First-principles data

hexagonal LiKS in P63/mmc, No. 194, Br-on-S substitution, substitution level 1/8 / PBEsol / theoretical widest DOS gap near the Fermi level E_F: 2.301 eV / theoretical energy gap between occupied and unoccupied states: 0.000 eV
α-sodium metavanadate, F-on-O substitution (2-fold site), substitution level 1/24 / HISS / theoretical widest DOS gap near the Fermi level E_F: 3.490 eV / theoretical energy gap between occupied and unoccupied states: 3.490 eV / net spin magnetisation per cell: 1 μB / largest atomic spin magnetic moment: 0.748 μB [expt.: undoped NaVO3 (C2/c): band gap 3.1 eV (powder, 295 K, diffuse reflectance)]
YAgS2 in P3m1, neutral Y-on-Ag antisite, 36-atom cell / HSE06 / theoretical widest DOS gap near the Fermi level E_F: 2.869 eV / theoretical energy gap between occupied and unoccupied states: 0.000 eV
orthorhombic Cd2GeAs4 in Pnma, No. 62, vanadium-on-Cd substitution, substitution level 1/8 / HSE06 (remark: doubtful: the k-points may have missed a band edge, or a crossing of bands) / theoretical widest DOS gap near the Fermi level E_F: 0.879 eV / theoretical energy gap between occupied and unoccupied states: 0.879 eV